Computed values

At the HSE06@PBE level, wurtzite aluminum arsenide(10-10) (6.9-Å-thick slab) shows a calculated energy gap of 2.3 eV. Measurements on bulk AlAs (F-43m) find a band gap of 2.16 eV.
At the MS2 level, zinc-blende GaP (F-43m) shows a calculated energy gap of 1.9 eV. As measured, GaP (F-43m) has a band gap of 2.26 eV (300 K).